Computed values

crystal & symmetry & system & method & remark & result & expt. \\
\hline
CoCu2Ag3In6 & P2/m & - & PET-OMat-S (machine-learned potential) & without LO-TO splitting & highest zone-center phonon 210 cm-1 & - \\
K2TaNbO6 & Amm2 & - & DFT-LDA & - & electron effective mass 0.43 m_e & - \\
Ga3AlAs2Sb2 & Pmm2 & - & DFT (PBE) & - & volume 27 Å³/atom & - \\
RhPtPb4 & Cmme & uniaxial [100] strain of -1% & DFT (PBE) & - & energy relative to the unstrained cell 0.626 meV/atom; uniaxial stress, positive in tension -0.849 GPa & - \\
calcium fluoride & Pnma & - & DFT (PBEsol) & - & volume 12 Å³/atom & CaF2 (Fm-3m): volume = 13.50 Å³/atom (100 K, diffraction) \\
Al5BN6 & P3m1 & under 5 GPa & DFT (PBEsol) & - & electron effective mass 0.37 m_e & - \\
ZrSiC2 & P63mc & - & MACE-MPA-0 (machine-learned potential) & - & elastic constant C44 23.29 GPa & - \\
GaSc2BN4 & Pm & on the lattice of GaAl2BN4 & DFT-LDA & - & calculated band gap 2.3 eV & - \\